First-principles data

Q: What does rev-vdW-DF2 give for rhombohedral GeBi2P2I2 (space group R-3m, #166)?
A: The atomic volume is 29 Å³ per atom.

Task: estimate the SevenNet-l3i5 (machine-learned potential) result for orthorhombic Nb2TaSrO6 (space group Amm2, #38) (+1.6% uniaxial strain along [001]).
Answer: atomic volume 13 Å³ per atom

Experimentally, Pd (Fm-3m) has a volume of 14.71 Å³/atom (diffraction).
Q: What does MACE-MPA-0 (machine-learned potential) give for Pd (space group Fm-3m)?
A: The atomic volume is 16 Å³ per atom.

Q: What does PET-OMat-S (machine-learned potential) give for hexagonal Co2Fe (space group P-6m2, #187) (-2.4% biaxial strain in the (0001) plane)?
A: The atomic volume is 10 Å³ per atom.

Task: estimate the PBE+D3(BJ) result for NaCl-type indium monoselenide.
Answer: atomic volume 25 Å³ per atom

Task: estimate the PBEsol result for hexagonal TiSiC2 (space group P63mc, #186).
Answer: atomic volume 12 Å³ per atom

Q: What does LDA give for In4GaAs5 (space group I-4m2)?
A: The atomic volume is 27 Å³ per atom.

Task: estimate the LDA result for orthorhombic MoTi3N2 (space group Imm2, #44) (+0.75% uniaxial strain along [010]).
Answer: atomic volume 12 Å³ per atom

Q: What does PBEsol give for hexagonal Zn9Co2K (space group P6/mmm, #191)?
A: The atomic volume is 17 Å³ per atom.

Task: estimate the MACE-MPA-0 (machine-learned potential) result for monoclinic ZnCdMg2O4 (space group C2/m, #12).
Answer: atomic volume 11 Å³ per atom

Experiment gives unstrained BaTe (Fm-3m) a volume of 42.62 Å³/atom (diffraction).
Task: estimate the PBE result for B1 barium telluride (+2.4% uniaxial strain along [001]).
Answer: atomic volume 45 Å³ per atom

As measured, unstrained VSrO3 (Pm-3m) has a volume of 11.33 Å³/atom (diffraction).
Task: estimate the PET-OMat-S (machine-learned potential) result for cubic VSrO3 (space group Pm-3m, #221) (-1% biaxial strain in the (110) plane).
Answer: atomic volume 12 Å³ per atom